{"formula": "NbPt4Se8Te2", "sg": "P3m1", "case": "at 0.5 gigapascals", "xc": "r²SCAN+D3(BJ)", "average volume per atom [Å^3/atom]": 22.1}
{"formula": "FeZn6Ga6", "sg": "C2/m", "xc": "MACE-MPA-0 (machine-learned potential)", "remark": "doubtful: it relaxed to a cell whose proportions differ from the given one's by over 8%", "formation enthalpy [eV atom⁻¹]": -0.02}
{"formula": "AgGaSe2", "sg": "P3m1", "xc": "HSE06", "calculated E_g [eV]": 0.78, "expt.": "AgGaSe2 (I-42d): band gap 1.8 eV (powder, optical band gap)"}
{"formula": "Rh2MnIn", "sg": "P4/mmm", "case": "magnetic configuration: parallel", "xc": "AM05", "net magnetic moment μ [Bohr magnetons per atom]": 1.08}
{"formula": "C4H12Br4FeP", "sg": "F-43m", "xc": "DSH", "maximum spin magnetic moment on a single atom [μB]": 4.359}
{"formula": "Ti2Tl3", "sg": "Fdd2", "xc": "r2SCAN", "density of states within about 0.2 eV of the Fermi energy [states/eV per atom]": 0.646}
{"formula": "TaNbCo4Mo2", "sg": "P-4m2", "case": "(001)-plane biaxial strain: +1.5%", "xc": "r2SCAN", "a-axis length [Å]": 4.290, "unit cell dimension c [Å]": 5.854, "mass density [g/cm3]": 10.81, "avg. NN distance r_NN [Å]": 2.589, "shortest Ta nearest-neighbour distance [Å]": 2.590, "first-shell Ta bond distance (max.) [Å]": 2.606}
{"formula": "Mg2HfGeO6", "sg": "R3", "case": "+2.4% uniaxial strain along [0001]", "xc": "PET-MAD-S 1.6+D3(BJ) (machine-learned potential)", "average volume per atom [Å^3/atom]": 10.6}
{"formula": "CsBiSSe", "sg": "R3m", "case": "+1.6% biaxial strain in the (0001) plane", "xc": "r²SCAN+SOC", "hole effective mass (harmonic mean over directions) [m₀]": 0.901, "elastic strain energy [meV per atom]": 3.109, "direction-averaged in-plane stress σ_ip (positive for tension) [GPa]": 0.937}
{"formula": "Hf2MnIn", "sg": "P4/mmm", "xc": "vdW-DF2", "average volume per atom [Å^3/atom]": 20.2}
{"formula": "SnTa2O6", "sg": "C2/c", "xc": "PET-OMat-S (machine-learned potential)", "average volume per atom [Å^3/atom]": 13.4, "expt.": "SnTa2O6 (Cc): volume 12.85 Å³/atom (diffraction)"}
{"formula": "Mn5Co6Si", "sg": "Immm", "case": "(001)-plane biaxial strain: +1.5%", "xc": "PBEsol", "net magnetic moment μ [Bohr magnetons per atom]": 1.75}
{"formula": "AlB2", "sg": "P6/mmm", "case": "under uniaxial strain of +3% in the [11-20] direction", "xc": "SevenNet-0 (machine-learned potential)", "average volume per atom [Å^3/atom]": 8.7}
{"formula": "Ta3W3Ti2", "sg": "Immm", "case": "at 16 gigapascals", "xc": "PBEsol", "average volume per atom [Å^3/atom]": 15.4}
{"formula": "Au4TeSe5", "sg": "I4/m", "xc": "BEEF-vdW", "calculated E_g [eV]": 0.00}
{"formula": "CaHfSiGeO7", "sg": "P1", "xc": "vdW-DF2", "remark": "doubtful", "hole effective mass (harmonic mean over directions) [m₀]": 3.193}
{"formula": "ZrVMo2N4", "sg": "P3m1", "xc": "PET-MAD-S 1.6 (machine-learned potential)", "formation enthalpy [eV atom⁻¹]": -0.90}
{"formula": "Zr2SnS6", "sg": "P-3m1", "case": "(0001)-plane biaxial strain: -2.4%", "xc": "PET-MAD-S 1.6+D3(BJ) (machine-learned potential)", "average volume per atom [Å^3/atom]": 22.0}
{"formula": "AgBiS2", "sg": "R-3m", "xc": "HSE06@PBE", "calculated E_g [eV]": 1.08, "expt.": "AgBiS2 (phase not stated): band gap 0.9 eV (reflectivity)"}
{"formula": "CoTeMoO6", "sg": "P2_12_12", "xc": "r2SCAN", "remark": "not the ground state", "maximum spin magnetic moment on a single atom [μB]": 2.647, "expt.": "ordered moment 3.444 μB (single crystal, for Co, 5 K, single-crystal neutron diffraction)"}
{"formula": "LaCuO3", "sg": "Pm-3m", "case": "at 16 GPa", "xc": "PBEsol+DMFT", "largest lasting magnetic moment of any d shell in the paramagnetic regime [μB]": 0.083, "maximum short-time (τ = 0) d-shell moment [μB]": 0.945, "QP mass enhancement": 1.282}
{"formula": "Hf2Cu2GaSiAs2", "sg": "P-4m2", "xc": "PBEsol", "average volume per atom [Å^3/atom]": 15.6}
{"formula": "C10H8I2N2Pt", "sg": "C2/c", "case": "at 6 GPa", "xc": "TM", "remark": "doubtful", "hole effective mass (harmonic mean over directions) [m₀]": 1.973}
{"formula": "Mg5BeSSe5", "sg": "R3", "xc": "HSE06", "calculated E_g [eV]": 3.90}
{"formula": "low-temperature monoclinic BaBiO3", "sg": "P2_1/c", "xc": "PBEsol", "shortest O nearest-neighbour distance [Å]": 2.140, "first-shell O bond distance (max.) [Å]": 2.294}
{"formula": "Zn2NiO3", "sg": "P-3m1", "xc": "PBEsol", "maximum spin magnetic moment on a single atom [μB]": 1.507}
{"formula": "Cu4Zn2SiGeS8", "sg": "C2", "case": "under uniaxial strain of +3% in the [010] direction", "xc": "PBEsol", "hole effective mass (harmonic mean over directions) [m₀]": 0.409, "elastic strain energy [meV per atom]": 3.105, "stress along the uniaxial loading direction (positive for tension) [GPa]": 1.960}
{"formula": "PbZrN2", "sg": "R-3m", "xc": "HSE06", "formation enthalpy [eV atom⁻¹]": -0.58}
{"formula": "LaAsO3", "sg": "R3m", "case": "using the LuAsO3 cell parameters", "xc": "HSE06", "calculated E_g [eV]": 5.04}
{"formula": "Fe6Mn3PdNi2", "sg": "P4/mmm", "xc": "PBEsol", "remark": "doubtful", "density of states within about 0.4 eV of the Fermi energy [states/eV per atom]": 1.101, "spin polarization ratio near the Fermi energy [%]": -2.80, "polycrystalline shear modulus in the Voigt-Reuss-Hill approximation [GPa]": 119.5, "Hill Young's modulus E_H [GPa]": 298.1, "elastic stiffness constant C11 [GPa]": 426.8, "elastic stiffness constant C12 [GPa]": 26.62}
{"formula": "TaPt3", "sg": "Pm-3m", "case": "(110)-plane biaxial strain: -1%", "xc": "HSE06", "density of states within about 0.2 eV of the Fermi energy [states/eV per atom]": 0.873, "mean Fermi speed [10⁵ m/s]": 3.500}
{"formula": "Ru3CuAl2", "sg": "P3m1", "xc": "HSE06", "average volume per atom [Å^3/atom]": 13.4}